Calculated properties

1. Ni9O10 (C2/m, monoclinic): r2SCAN+U formation energy -1.14 eV per atom
2. radium chloride (Fm-3m, cubic): r2SCAN+rVV10 formation energy -2.96 eV per atom
3. vanadium(III) fluoride (Cmcm, orthorhombic): r2SCAN+U largest atomic moment 1.54 μB, magnetisation 0.39 T, lead of parallel spins over the best other order 3 meV per magnetic atom
4. GdAg4In2 (I4/mmm, tetragonal): r2SCAN largest atomic moment 7.17 μB, magnetisation 0.00 T, size of the spin polarisation at Fermi level 0.0 %, lead of parallel spins over the best other order -8 meV per magnetic atom
5. Th5Sn4 (P63/mcm, hexagonal): r2SCAN density 10.08 g/cm³, energy above competing phases -41 meV/atom, cohesive energy 5.41 eV/atom, states at Fermi level 0.67 per eV per atom
6. L21 Ru2TiSi: r2SCAN density 8.72 g/cm³, energy above competing phases -141 meV/atom, cohesive energy 6.45 eV/atom
7. RbMn2AsPo (Cmcm, orthorhombic): r2SCAN density 5.43 g/cm³, energy above competing phases 9 meV/atom, cohesive energy 3.11 eV/atom
8. Ag2HgSnS4 (I-4, tetragonal): DD-r2SCANH with spin-orbit coupling computed band gap 1.12 eV; vs experimental value: Ag2HgSnS4 (wurtzite-stannite, Pmn21): band gap 1.32 eV
9. ErAu2 (I4/mmm, tetragonal): PBE (remark: 4f moments left out) magnetic moment 0.00 μB per atom
10. CuScCl4 (Cmcm): r2SCAN bulk modulus 29 GPa
11. KCo2Sb2 (I4/mmm, tetragonal): r2SCAN formation energy -0.02 eV per atom
12. Cs2NaBiCl6 (Fm-3m): HSE06 computed band gap 4.68 eV; vs experimental value: optical gap 3.42 eV (UV-vis absorption)